Crystal	Space group	System	Method	Remark	Result	observed
hexagonal perovskite barium nickelate	-	-2% equibiaxial strain in (0001)	TASK	-	calculated direct band gap 1.703 eV	-
AuCu$_{3}$Sn$_{4}$	P-3m1, #164	uniaxial [11-20] strain of +0.5%	r2SCAN	-	lattice parameter a 4.192 Å; c-axis length 10.30 Å; D$_{calc}$ 9.100 g cm⁻³; mean nearest-neighbor separation 2.619 Å; minimum distance from Sn to its nearest neighbors 2.702 Å; distance from Sn to its farthest first-shell neighbor 2.838 Å	-
Nb$_{2}$TiGeC$_{4}$	P3m1, #156	-	HSEsol+SOC	-	density of states N(E) averaged over approximately E$_{F}$ ± 0.2 eV 0.199 states/eV per atom	-
CaPAsO$_{6}$	P312, #149	-	PBEsol	doubtful	hole effective mass m$_{h}$* harmonically averaged over directions 5.839 m₀	-
HfNbF$_{6}$	Fm-3m, #225	-	RPA@r2SCAN	doubtful: a missing or small moment may come from starting with too little spin, or none	formation energy per atom -3.05 eV atom⁻¹	-
TiVCSi	P-3m1, #164	-	r2SCAN	-	volume per atom 12.0 Å³/atom	-
hexagonal ZrO	-	at 10 GPa	PBEsol	-	volume per atom 12.1 Å³/atom	ZrO (Fm-3m) at ambient pressure: volume 12.33 Å³/atom (diffraction)
ordered In$_{0.5}$Ga$_{0.5}$P	P3m1, #156	biaxially strained by -1.5% in the (0001) plane	PBEsol	-	volume per atom 22.2 Å³/atom	-
KAlSeTe	P21	-	PET-OMat-S (machine-learned potential)	-	bulk modulus B$_{0}$ 22 GPa	-
ordered Si$_{0.5}$Ge$_{0.3}$Sn$_{0.2}$	Cm, #8	uniaxial [001] strain of -0.75%	PBEsol	-	volume per atom 23.2 Å³/atom	-
V$_{7}$Co	I4/mmm, #139	-	PBEsol	-	density of states N(E) averaged over approximately E$_{F}$ ± 0.2 eV 0.880 states/eV per atom; Hill shear modulus 70.27 GPa; E$_{Hill}$ 189.8 GPa; C$_{11}$ 296.4 GPa; C$_{12}$ 191.5 GPa; C$_{13}$ 146.0 GPa	-
CoFe$_{6}$Ni$_{7}$	P4/mmm, #123	at 1.5 GPa	r2SCAN	-	density of states N(E) averaged over approximately E$_{F}$ ± 0.4 eV 0.662 states/eV per atom; spin polarization P close to the Fermi level -59.86 %; largest local magnetic moment (spin contribution) 2.929 Bohr magnetons	-
SnHg4S5	P3m1	-	HSE06	doubtful	calculated direct band gap 0.465 eV	-
CdHfO$_{3}$	R-3, #148	-	HSE06	-	volume per atom 13.1 Å³/atom	-
P2Te3	C2/m	-	LDA	without LO-TO splitting	highest-frequency Γ mode without LO–TO splitting 303 1/cm	-
MnFe5Cd4	P4/mmm	on the lattice of MnFe5Ga4	LDA	-	magnetic moment per atom 0.91 μB/atom	-
TiC	P6$_{3}$/mmc, #194	-	WC	-	density of states N(E) averaged over approximately E$_{F}$ ± 0.2 eV 0.259 states/eV per atom; average v$_{F}$ 4.300 10⁵ m/s; energy relative to the rock-salt phase 459.1 meV per atom	-
KOsOCl$_{4}$	C2/m, #12	uniaxial [010] strain of -1.6%	r2SCAN+D3(BJ)	-	density of states N(E) averaged over approximately E$_{F}$ ± 0.2 eV 0.547 states/eV per atom; spin polarization P close to the Fermi level -71.28 %; strain energy 4.581 meV per atom; tension-positive uniaxial stress -4.199 GPa	-
NiCuH$_{6}$	R-3, #148	-	HSE06	doubtful: it includes the strain energy of another functional's geometry	formation energy per atom 0.36 eV atom⁻¹	-
Cd$_{2}$Al$_{2}$Se$_{3}$Te$_{2}$	P-3m1, #164	biaxially strained by -1.5% in the (0001) plane	rev-vdW-DF2	-	volume per atom 27.0 Å³/atom	-
Ag$_{2}$Co$_{8}$Ni	C2/m, #12	-	PBEsol+DMFT	-	largest long-lived d-shell local moment in the paramagnetic state 1.254 Bohr magnetons; max. instantaneous d moment 1.748 Bohr magnetons; QP mass enhancement 3.394	-
Ag2Zn5Al	I4/mmm	started as I4/mmm	SevenNet-0 (machine-learned potential)	-	lowest optical phonon frequency at Γ (imaginary shown as negative) 37.80 1/cm	-
LiGeBiSe3	Cm	-	r2SCAN	-	volume per atom 24.5 Å³/atom	-
Ti6NiAl	Pm-3	-0.5% biaxial strain in the (001) plane	r2SCAN	-	volume per atom 15.6 Å³/atom	-